DFT results

formula & symmetry & case & measured & functional & remark & result \\
\hline
β-Ge3N4 & P63/m & - & - & HSE & - & calculated energy gap 3.2 eV \\
2H-SnS$_2$ & - & Sn-site Al, -1.6% biaxial strain in the (0001) plane, 1/18 doping & - & PBE+D3(BJ) & - & substitution energy E$_{sub}$ -0.4 eV \\
MoSi$_2$ & - & (001) slab, approximately 8 Å thick, with As on the outermost Si sites & - & rSCAN & - & density of electronic states g(E) within roughly 0.2 eV on either side of the Fermi level 0.621 states/eV per atom \\
ScGaN2 & P3m1 & - & - & DFT-LDA & - & volume per atom 12 Å³/atom \\
In$_2$SeS & P$\bar{3}$m1 & - & - & r2SCAN+D4 & - & effective mass of electrons 0.13 m0 \\
WZ AlAs(10$\bar{1}$0) slab & - & 3.5 Å slab & AlAs (F-43m): ionisation energy = 6 eV & revPBE & - & IP 5.4 eV \\
ZrGeO4 & Cmmm & (100) surface, 13.1 Å film & - & MACE-MPA-0 (machine-learned potential) & - & surface energy σ 0.7 J/m² \\
Ga$_2$AlAs$_3$(11$\bar{2}$0) slab & P3m1 & 6.0 Å slab & - & HSE06@PBE & - & electron affinity χ 4.6 eV \\
Be2Cd2HgTe5 & R3m & (11-20) surface, 8.6 Å film & - & PBE+D3(BJ) & - & IP 5.1 eV \\
GaIn$_2$AlAs$_3$P & Cm & - & - & PBEsol+D3(BJ) & - & alloy formation enthalpy from the P$\bar{4}$2m parent compounds AlIn$_2$GaAs$_4$ and AlIn$_2$GaP$_4$ 4.028 meV/atom \\
SnGeSSe & P2$_1$/m & two-dimensional structure, 2L & - & rev-vdW-DF2 & - & electron affinity χ 4.0 eV \\
NbAs & I4$_1$md & - & volume = 17.39 Å³/atom (diffraction) & PET-OMAD-S+D3(BJ) (machine-learned potential) & - & volume per atom 17 Å³/atom \\
In3Te4 & R-3m & - & - & PBE+D3(BJ) & - & density of electronic states g(E) within roughly 0.4 eV on either side of the Fermi level 0.278 states/eV per atom \\
Al$_2$GaIn$_2$P$_5$ & Cm & P-site Sb (site 3 of 5), substitution level 1/15 & - & r²SCAN & - & substitution energy E$_{sub}$ 0.8 eV \\
Ga3P2N & Cc & - & - & GGA-PBE & - & average bond length from N to its 4 closest atoms 2.027 Å \\
ZnCdSeTe & P3m1 & - & - & HSE06@PBE & - & calculated energy gap 1.6 eV \\
Cs$_4$PBr(11$\bar{2}$0) slab & R$\bar{3}$m & 15.6 Å slab & - & GGA-PBE & - & nearest-neighbor distance averaged over all atoms 3.488 Å; film thickness (nucleus to nucleus) 13.02 Å; minimum interatomic distance 3.268 Å \\
t-HfO$_2$ & - & - & HfO2 (monoclinic, P21/c): band gap = 5.7 eV & HSE03 & - & calculated width of the largest electronic gap close to E$_F$ 6.042 eV; calculated E$_{LUMO}$ − E$_{HOMO}$ 6.042 eV \\
PtIrSi$_2$(010) slab & Pmc2$_1$ & 12.0 Å slab & - & DFT-LDA & doubtful: it includes the strain energy of another functional's geometry & surface energy σ 2.7 J/m² \\
O3-type CrNaO$_2$ & - & neutral missing Cr atom, 28 atoms per supercell & - & GGA-PBEsol & not the ground state & total spin moment per cell 15 μB; largest local magnetic moment (spin contribution) 2.438 μB \\
Y3Au2 & - & (100) film, about 8 Å thick, with Pt for the outermost Au & - & GGA-PBEsol & - & WF 3.4 eV \\
Hf$_2$Si(101) slab & I4/mcm & 8.0 Å slab & - & DFT-LDA & - & density of electronic states g(E) within roughly 0.2 eV on either side of the Fermi level 0.726 states/eV per atom \\
α-BeCl$_2$ & Ibam & - & - & HSE06@PBE & - & calculated width of the largest electronic gap close to E$_F$ 7.858 eV; calculated E$_{LUMO}$ − E$_{HOMO}$ 7.858 eV \\
TaWTiC$_3$(11$\bar{2}$0) slab & P3m1 & 9.2 Å slab & - & GGA-PBEsol & - & calculated energy gap 0.0 eV \\